Crystal & Symmetry & Case & Functional & Remark & Result & measured \\
\hline
barium platinum phosphide BaPtP & P2_13 & +3% [111] uniaxial strain, lateral dimensions fixed & vdW-DF-C09 & - & density of states N(E) averaged over approximately EF ± 0.4 eV 0.406 states/eV per atom & - \\
hafnium zirconium aluminum carbide Hf3Zr3Al6C10 & P-3m1 & - & PET-OMAD-S (machine-learned potential) & without LO-TO splitting & top zone-centre optical mode 802 cm-1 & - \\
Cs4HFI2 & Cmmm & - & SevenNet-0 (machine-learned potential) & - & average volume per atom 47.4 Å³ per atom & - \\
titanium(III) nitride & - & +2% [001] uniaxial strain, lateral dimensions fixed & SevenNet-l3i5 (machine-learned potential) & - & lowest optical-branch frequency at the BZ center (negative for an imaginary mode) 427.9 cm-1 & - \\
LiRhPtBi intermetallic & F-43m & - & DFT-PBEsol & - & density of states N(E) averaged over approximately EF ± 0.2 eV 0.882 states/eV per atom; Fermi-surface average of vF 2.816 10⁵ m/s & - \\
Co2PdNiGe4 & Pm & +1.5% biaxial strain in the (001) plane, other dimensions held & DFT-PBEsol & - & density of states N(E) averaged over approximately EF ± 0.2 eV 0.448 states/eV per atom; E_strain 6.733 meV/atom; mean in-plane stress σ∥ (positive = tensile) 5.194 GPa & - \\
B1 lanthanum monoarsenide & - & - & BLYP & - & average volume per atom 31.3 Å³ per atom & volume 28.72 Å³/atom (diffraction) \\
GeSe & - & sheet, +2.4% uniaxial strain along a shortest lattice vector & DFT-PBEsol & - & E_strain 2.813 meV/atom; uniaxial stress (tension positive) 0.998 N/m & - \\
SbInS2Te & Imm2 & - & hybrid DFT (HSE06) & - & computed minimum direct band gap 0.618 eV & - \\
yttrium nickel iodide Y6NiI10 & P-1 & ε_[001] = +0.75%, uniaxial & DFT-PBEsol & - & a-axis length 7.486 angstrom; lattice parameter b 9.412 angstrom; c lattice constant 9.508 angstrom; density 5.112 g cm⁻³; mean nearest-neighbour distance 2.891 angstrom; smallest first-neighbour distance of yttrium 2.626 angstrom & Y6NiI10 (P-1): a = 7.57 Å (single crystal, 293 K, single-crystal X-ray diffraction, on the paper's own axes) \\
Ga6NP2As3 & P3m1 & - & DFT-PBEsol & - & average volume per atom 19.9 Å³ per atom & - \\
Sn2NbS3Se3 & P3m1 & - & rev-vdW-DF2 & - & E_f -0.53 eV/atom & - \\
NaK3S2 & Fd-3m & - & MACE-MPA-0 (machine-learned potential) & - & average volume per atom 31.1 Å³ per atom & - \\
Co2Pd & P-3m1 & -0.75% uniaxial strain along [0001] & PET-OMat-S (machine-learned potential) & - & average volume per atom 12.5 Å³ per atom & - \\
GdPtHgCd intermetallic & F-43m & - & PBEsol+U & - & average volume per atom 20.6 Å³ per atom & - \\
copper aluminum gallium oxide Cu2AlGaO4 & P-3m1 & biaxial ε∥ = -2%, (0001) plane & TPSS & - & me* 0.53 m₀ & - \\
β-tin Ge & I41/amd & - & DFT-PBE & - & average volume per atom 19.3 Å³ per atom & Ge (Fd-3m): volume 22.63 Å³/atom (diffraction) \\
Cu2CdSnO4 & P-3m1 & -0.75% biaxial strain in the (0001) plane & DFT (LDA) & doubtful: the average over energy may be far from the value at the Fermi level itself, and can even change the other way & density of states N(E) averaged over approximately EF ± 0.2 eV 0.476 states/eV per atom & - \\
La2FeAl3 intermetallic & R-3m & - & DFT-PBE & - & average volume per atom 21.3 Å³ per atom & - \\
Zn3Pb3STe5 & P3m1 & - & DFT-PBEsol & - & computed band-gap energy 0.69 eV & - \\
CuS2 & Pa-3 & started as Pbca & PBE+D3(BJ) & - & density of states N(E) averaged over approximately EF ± 0.4 eV 0.482 states/eV per atom; total energy with respect to the Pnnm structure -3.42 meV/atom & - \\
tungsten sulfide selenide & - & two-dimensional (2D) nanosheet, uniaxially strained by +2.25% along a shortest lattice vector & GFN1-xTB (tight binding) & - & me* 0.41 m₀ & - \\
Ti3ZrSi3Ge & Pm & biaxial ε∥ = -2.4%, (001) plane & r2SCAN+rVV10 & - & computed band-gap energy 0.00 eV & - \\
Ni2GeSi & Pmm2 & ε_[100] = +3%, uniaxial & DFT-PBEsol & - & average volume per atom 12.1 Å³ per atom & - \\